Q: What does r2SCAN+rVV10 give for Br₆RbSb in F-43m?
A: The formation energy from the elements is -0.88 eV atom⁻¹.

Q: What does GGA-PBE give for AlCsTe₂ in C2 (treated as non-magnetic)?
A: The mean atomic volume is 41.4 A^3/atom.

Q: What does HSE give for B₃O₆Si in P-6?
A: The computed energy gap is 7.26 eV.

Task: estimate the evGW0 result for B₂Mg₂O₅ in P-1.
Answer: computed energy gap 9.20 eV

Q: What does GGA-PBE give for GdZn in Pm-3m?
A: The mean atomic volume is 23.4 A^3/atom.
In the lab, GdZn (Pm-3m) shows a volume of 23.68 Å³/atom (diffraction).

Task: estimate the r2SCAN+rVV10 result for AuCdCsS₂ in Cccm.
Answer: formation energy from the elements -0.87 eV atom⁻¹

Q: What does r²SCAN give for LiCrSe2 in Pnnm?
A: The density ρ is 5.10 g cm⁻³, the decomposition energy (negative if stable) is 106 meV/atom, the E_coh is 3.54 eV atom⁻¹ and the N(E_F) is 0.02 per eV per atom.

Q: What does HSE06+D3 give for ClNO in Pnma?
A: The net magnetic moment μ is 0.00 Bohr magnetons per atom.

Q: What does HSEsol give for BCdCuS₃ in Cc?
A: The formation energy from the elements is -0.54 eV atom⁻¹.

Task: estimate the GGA-PBE result for MnWO4 in P2/c.
Answer: density ρ 7.20 g cm⁻³, decomposition energy (negative if stable) -28 meV/atom and E_coh 6.10 eV atom⁻¹
In the lab, it shows a density of 7.228 g/cm³ (huebnerite, X-ray density).

Q: What does r²SCAN give for CeGa₆Ni in P4/mmm?
A: The density ρ is 7.24 g cm⁻³, the decomposition energy (negative if stable) is -18 meV/atom, the E_coh is 3.69 eV atom⁻¹ and the N(E_F) is 0.37 per eV per atom.

Q: What does r2SCAN+rVV10 give for Rb2PbCr2O8 in R-3m?
A: The formation energy from the elements is -2.02 eV atom⁻¹.